According to DFT (PBE), N substituting for O (3-fold site) in Mg2C2O3S3 (space group C2) (1 in 9) has a net spin moment of the cell of 1 μB and a largest spin moment on one atom of 0.231 μB.
In experiments on CdP2 (P43212), the band gap is 2.06 eV (single crystal, 300 K). At the HSE06@PBE level, tetragonal CdP<sub>2</sub> (space group I4<sub>1</sub>22, tetragonal) shows a computed band gap of 1.28 eV.
According to PET-OMAD-S (machine-learned potential), the (100) surface of monoclinic Sn<sub>6</sub>Ge<sub>3</sub>PbSi<sub>2</sub> (space group C2, monoclinic) (13.3 Å film) has a surface energy of 0.81 J/m2.
According to HSE06@PBE, a sheet of As2S3 (space group P-1) (2 layers) has an electron affinity of 3.28 eV.
At the DFT-LDA level, the (10-10) surface of wurtzite InN (space group P6<sub>3</sub>mc, hexagonal) (6.1 Å film) shows a surface energy of 1.43 J/m2.
At the r2SCAN meta-GGA level, a neutral H interstitial in HfZr3O8 (space group Pmm2) (24-atom cell) shows a largest shift of a host atom of 0.506 Å.
At the r²SCAN+rVV10 level, a sheet of GeBi2Te4 (space group R3m) (2 layers) (remark: doubtful) shows an ionization energy of 5.42 eV.
At the DFT-LDA level, a neutral Zn vacancy (site 3 of 3) in 6H-ZnS (36-atom cell, S-rich) shows a formation energy of 2.28 eV.